Simulation summary

calcium zirconium niobium antimonide Ca₂ZrNbSb₂ (space group P4̄m2, tetragonal) / DFT (r2SCAN) / ΔEf: -0.80 eV per atom
YKSiSe₄ (space group P2₁, monoclinic) / r²SCAN+rVV10 / ΔEf: -1.43 eV per atom
antifluorite Na2S (space group Fm-3m) / DFT (r2SCAN) / ΔEf: -1.27 eV per atom [measured: formation enthalpy -372 kJ/mol (cubic, 298 K)]
L12 YPt3 (space group Pm-3m) / DFT-PBE / ΔEf: -0.99 eV per atom [measured: formation enthalpy -348 kJ/mol (give or take 0.021, by direct synthesis calorimetry)]